Simulation summary

rhombohedral ScAlO3 (R32, No. 155), uniaxial strain ε = -2% along [0001] by PBEsol => lattice constant a 5.093 Å, c 13.29 Å, crystal density 4.000 g/cm³, mean nearest-neighbour distance 1.950 Å, distance from oxygen to the closest atom in its first coordination shell 1.909 Å, distance from O to its farthest first-shell neighbor 2.009 Å; vs observed: unstrained ScAlO3 (perovskite, Pnma): density 4.28 g/cm³
4H-ZnS (P63mc) by LDA => lattice constant a 3.748 Å, c 12.28 Å, crystal density 4.335 g/cm³, mean nearest-neighbour distance 2.296 Å; vs observed: a = 3.82, c = 12.48 Å (4H); ZnS (phase not stated): density 3980 kg/m³, or 3.98 g/cm³ (298 K)
orthorhombic PdAg5Sn2 (Pmm2, No. 25) by PBE => lattice constant a 4.783 Å, lattice constant b 5.970 Å, c 5.269 Å, crystal density 9.748 g/cm³, mean nearest-neighbour distance 2.904 Å, distance from palladium to the closest atom in its first coordination shell 2.850 Å
hexagonal Sc2TlP3 (P-6m2, No. 187), at a pressure of 5 GPa by r2SCAN => lattice constant a 3.758 Å, c 9.585 Å, crystal density 5.484 g/cm³, mean nearest-neighbour distance 2.652 Å, mean distance d_avg of the 6 nearest atoms from the Tl site 2.792 Å
hexagonal Y3Cr6Co7C2 (P6/mmm, No. 191) by PBE => lattice constant a 5.024 Å, c 10.78 Å
cubic Ag2Se (Fm-3m, No. 225) by PBE => lattice constant a 6.441 Å, crystal density 7.325 g/cm³, mean nearest-neighbour distance 2.789 Å, distance from silver to the closest atom in its first coordination shell 2.789 Å, distance from Ag to its farthest first-shell neighbor 2.789 Å; vs observed: Ag2Se (P212121): density 8 g/cm³
W2MoSi6 (C2/m), +2.4% uniaxial strain along [001] by PBE => lattice constant a 8.509 Å, lattice constant b 3.209 Å, c 9.910 Å, crystal density 8.419 g/cm³, mean nearest-neighbour distance 2.600 Å, distance from tungsten to the closest atom in its first coordination shell 2.627 Å
trigonal CaFeGa (P-3m1, No. 164) by PBE => lattice constant a 4.571 Å, c 13.81 Å
tetragonal KMn4Sn2 (I4/mcm, No. 140) by PBE => lattice constant a 8.512 Å, c 7.722 Å
HfGeZrTiO8 (I-4), +0.8% biaxial strain in the (001) plane by r2SCAN => lattice constant a 4.947 Å, c 10.41 Å, crystal density 6.753 g/cm³, mean nearest-neighbour distance 1.875 Å, distance from titanium to the closest atom in its first coordination shell 1.862 Å, distance from Ti to its farthest first-shell neighbor 1.862 Å
tetragonal MnFeNi6 (P4/mmm, No. 123), (001) in-plane biaxial strain of +1.6% by LDA => lattice constant a 3.508 Å, c 13.56 Å, crystal density 9.209 g/cm³, mean nearest-neighbour distance 2.431 Å, distance from iron to the closest atom in its first coordination shell 2.422 Å, distance from Fe to its farthest first-shell neighbor 2.481 Å
hexagonal MgTe (P6_3mc, No. 186), at a pressure of 4.5 GPa by PBE => lattice constant a 4.447 Å, c 14.48 Å, crystal density 4.068 g/cm³, mean nearest-neighbour distance 2.720 Å, distance from tellurium to the closest atom in its first coordination shell 2.718 Å, distance from Te to its farthest first-shell neighbor 2.723 Å; vs observed: MgTe (wurtzite, P63mc) at ambient pressure: density 3.85 g/cm³
orthorhombic NaO (Immm, No. 71), (010) in-plane biaxial strain of -2.4% by PBE => lattice constant a 3.536 Å, lattice constant b 4.977 Å, c 5.996 Å, crystal density 2.454 g/cm³, mean nearest-neighbour distance 1.946 Å, distance from oxygen to the closest atom in its first coordination shell 1.540 Å; vs observed: unstrained NaO (hexagonal, P-62m): density 2.55 g/cm³
trigonal PtSeTe (P3m1, No. 156), uniaxial strain ε = -1% along [1-100] by r2SCAN+D3(BJ) => lattice constant a 3.877 Å, c 5.125 Å, crystal density 9.929 g/cm³, mean nearest-neighbour distance 2.594 Å, distance from selenium to the closest atom in its first coordination shell 2.573 Å, distance from Se to its farthest first-shell neighbor 2.583 Å
EuPd2Ge2 (P4/nmm), at 4 GPa by PBE => lattice constant a 4.298 Å, c 10.19 Å, crystal density 8.994 g/cm³, mean nearest-neighbour distance 2.644 Å, distance from palladium to the closest atom in its first coordination shell 2.458 Å, distance from Pd to its farthest first-shell neighbor 2.526 Å
tetragonal ScNbO4 (P-4m2, No. 115), at a pressure of 20 GPa by PBEsol => lattice constant a 3.399 Å, c 4.937 Å, crystal density 5.878 g/cm³, mean nearest-neighbour distance 1.983 Å, distance from oxygen to the closest atom in its first coordination shell 1.954 Å, distance from O to its farthest first-shell neighbor 2.011 Å
monoclinic ordered Ta0.6Nb0.4C (C2/m, No. 12), (001) in-plane biaxial strain of +2.4% by PBE => lattice constant a 10.77 Å, lattice constant b 3.242 Å, c 7.708 Å, crystal density 11.24 g/cm³, mean nearest-neighbour distance 2.230 Å, distance from carbon to the closest atom in its first coordination shell 2.219 Å
rhombohedral AgMn4O8 (R-3m, No. 166), uniaxial strain ε = +0.8% along [11-20] by PBEsol => lattice constant a 5.663 Å, c 16.98 Å, crystal density 4.787 g/cm³, mean nearest-neighbour distance 1.947 Å, distance from silver to the closest atom in its first coordination shell 2.449 Å, distance from Ag to its farthest first-shell neighbor 2.458 Å
orthorhombic Ag3CuAl8 (C222, No. 21), (001) in-plane biaxial strain of +0.8% by r2SCAN => lattice constant a 5.174 Å, lattice constant b 8.739 Å, c 8.892 Å, crystal density 4.981 g/cm³, mean nearest-neighbour distance 2.621 Å, distance from silver to the closest atom in its first coordination shell 2.587 Å
cubic Nd2V2O7 (Fd-3m, No. 227) by PBEsol => lattice constant a 10.10 Å, crystal density 6.469 g/cm³, mean nearest-neighbour distance 2.003 Å
tetragonal Sr2HfTiO6 (I4/m, No. 87) by PBEsol => lattice constant a 5.600 Å, c 8.042 Å, crystal density 6.552 g/cm³, mean nearest-neighbour distance 2.098 Å, distance from oxygen to the closest atom in its first coordination shell 1.959 Å, distance from O to its farthest first-shell neighbor 2.058 Å
tetragonal Ga2AlAs3 (P-4m2, No. 115), (110) in-plane biaxial strain of +3% by PBEsol => lattice constant a 4.028 Å, c 17.55 Å, crystal density 4.571 g/cm³, mean nearest-neighbour distance 2.487 Å, distance from aluminum to the closest atom in its first coordination shell 2.485 Å, distance from Al to its farthest first-shell neighbor 2.485 Å
CdZnSn2O6 (R3) by PBEsol => lattice constant a 5.415 Å, c 14.42 Å, crystal density 6.956 g/cm³, mean nearest-neighbour distance 2.065 Å, distance from tin to the closest atom in its first coordination shell 2.044 Å, distance from Sn to its farthest first-shell neighbor 2.139 Å
SbNbTe4, 2D sheet, in-plane uniaxial ε = +3%, ⊥ shortest lattice translation by PBEsol => lattice constant a 3.646 Å, lattice constant b 6.360 Å, mean nearest-neighbour distance 2.859 Å, height difference Δz between the highest and lowest atoms 4.721 Å, distance from antimony to the closest atom in its first coordination shell 2.956 Å, distance from Sb to its farthest first-shell neighbor 3.316 Å
orthorhombic Ge2SbS2I3 (Cmcm, No. 63) by rev-vdW-DF2 => lattice constant a 4.144 Å, lattice constant b 13.80 Å, c 15.76 Å, crystal density 5.247 g/cm³, mean nearest-neighbour distance 2.753 Å
Fe3Co2Ni (P4/mmm) by PBE => lattice constant a 2.871 Å, c 8.412 Å, crystal density 8.240 g/cm³, mean nearest-neighbour distance 2.461 Å
orthorhombic ZnGeN2 (Pna2_1, No. 33), uniaxial strain ε = +1.5% along [010] by PBE => lattice constant a 5.484 Å, lattice constant b 6.593 Å, c 5.236 Å, crystal density 5.826 g/cm³, mean nearest-neighbour distance 1.926 Å, distance from zinc to the closest atom in its first coordination shell 2.063 Å; vs observed: ZnGeN2 (Pna21): a = 5.454, b = 6.441, c = 5.194 Å (diffraction, on the paper's own axes)
monoclinic ZrTi5N6 (C2/m, No. 12), (001) in-plane biaxial strain of +1% by r2SCAN => lattice constant a 5.329 Å, lattice constant b 9.233 Å, c 5.247 Å, crystal density 5.669 g/cm³, mean nearest-neighbour distance 2.114 Å, distance from nitrogen to the closest atom in its first coordination shell 2.085 Å
Ruddlesden–Popper Sr3V2O7, uniaxial strain ε = -1% along [001] by PBEsol => lattice constant a 3.805 Å, c 19.99 Å, crystal density 5.471 g/cm³, mean nearest-neighbour distance 2.067 Å, distance from vanadium to the closest atom in its first coordination shell 1.902 Å, distance from V to its farthest first-shell neighbor 1.958 Å; vs observed: unstrained Sr3V2O7 (I4/mmm): a = 3.839, c = 20.262 Å (single crystal, single-crystal diffraction)
RuCo3Si8 (R-3m), at 2.5 GPa by PBE => lattice constant a 3.770 Å, c 38.63 Å, crystal density 5.265 g/cm³, mean nearest-neighbour distance 2.302 Å, distance from silicon to the closest atom in its first coordination shell 2.252 Å, distance from Si to its farthest first-shell neighbor 2.699 Å
orthorhombic IrCo4Al7 (Pmmm, No. 47) by PBE => lattice constant a 4.169 Å, lattice constant b 5.288 Å, c 8.130 Å, crystal density 5.714 g/cm³, mean nearest-neighbour distance 2.427 Å
orthorhombic CdZnSnO4 (Pmma, No. 51), (001) in-plane biaxial strain of +1.6% by PBE => lattice constant a 6.368 Å, lattice constant b 3.359 Å, c 8.909 Å, crystal density 6.282 g/cm³, mean nearest-neighbour distance 2.069 Å, distance from tin to the closest atom in its first coordination shell 2.003 Å